Simulation summary

PBEsol run on SnCuIn2 (P4/mmm, No. 123) (remark: doubtful: it includes the strain energy of another functional's geometry) finished: E_f = 0.07 eV atom⁻¹
HSE06@PBE run on Mo2SeS3, 2D form, uniaxial strain of +1.6% parallel to the shortest primitive vector, no Poisson relaxation finished: calculated lowest direct bandgap = 2.144 eV
PBEsol run on SnInNi (F-43m, No. 216) finished: average DOS within approximately ±0.2 eV of the Fermi level = 0.371 states/eV per atom, mean Fermi velocity ⟨vF⟩ = 9.303 10⁵ m/s, G_VRH = 43.37 GPa, Young's modulus (Voigt–Reuss–Hill average) = 112.7 GPa, elastic stiffness constant C11 = 158.6 GPa, elastic stiffness constant C12 = 61.19 GPa
PBE run on MoWC2 (R-3m, No. 166), with the lattice vectors of TaMoC2 finished: average DOS within approximately ±0.2 eV of the Fermi level = 0.595 states/eV per atom, mean Fermi velocity ⟨vF⟩ = 5.956 10⁵ m/s
r2SCAN+D3(BJ) run on CdZnCl4 (C2/m) (remark: without LO-TO splitting) finished: highest optical phonon frequency at Γ = 249 cm^-1
HSE06 run on Ti2AlCuO6 (R3, No. 146), uniaxially strained by -1% along [1-100] finished: calculated lowest direct bandgap = 2.202 eV
BLYP run on PdPtSi2 (Pmn21, No. 31), biaxial ε∥ = -3%, (001) plane finished: average DOS within approximately ±0.2 eV of the Fermi level = 0.309 states/eV per atom
PBEsol run on Ni3Pd3FeMn (P-4m2, No. 115), +2% equibiaxial strain in (001), other strain components zero finished: average DOS within approximately ±0.2 eV of the Fermi level = 0.696 states/eV per atom, spin polarization near the Fermi level = -44.20 %, largest on-site spin moment = 3.755 μB, energy difference ΔE with respect to the unstrained lattice = 12.24 meV per atom, mean in-plane stress (negative in compression) = 7.630 GPa
LDA run on Sb2SeTe2, 2D form (remark: doubtful) finished: electron affinity (EA) = 4.82 eV
PET-MAD-S 1.6 (machine-learned potential) run on GaAl3N4 (P-43m) finished: E_f = -1.40 eV atom⁻¹
MACE-MPA-0 (machine-learned potential) run on Al5NP4 (R3m, No. 160) finished: compression modulus = 101 GPa
MACE-MPA-0 (machine-learned potential) run on ZnO (F-43m) finished: V/N = 12.4 Å3/atom [measured: ZnO (P63mc): volume 11.90 Å³/atom (293 K, diffraction)]
r2SCAN+D3(BJ) run on 2H epsilon-GaSe finished: E_f = -0.68 eV atom⁻¹ [measured: formation enthalpy -159 kJ/mol (298 K)]
PBE run on WPt (Cmmm), on the lattice of WAg finished: average DOS within approximately ±0.2 eV of the Fermi level = 1.221 states/eV per atom, mean Fermi velocity ⟨vF⟩ = 4.460 10⁵ m/s
PBEsol run on HfOS (P213, No. 198) finished: lowest zone-center optical phonon frequency (negative if imaginary) = 104.9 cm^-1, ⟨ε∞⟩ = 7.295, orientationally averaged refractive index in the long-wavelength limit = 2.701, refractive index difference ne − no = 0.000
SevenNet-l3i5 (machine-learned potential) run on L12 InPt3 finished: compression modulus = 195 GPa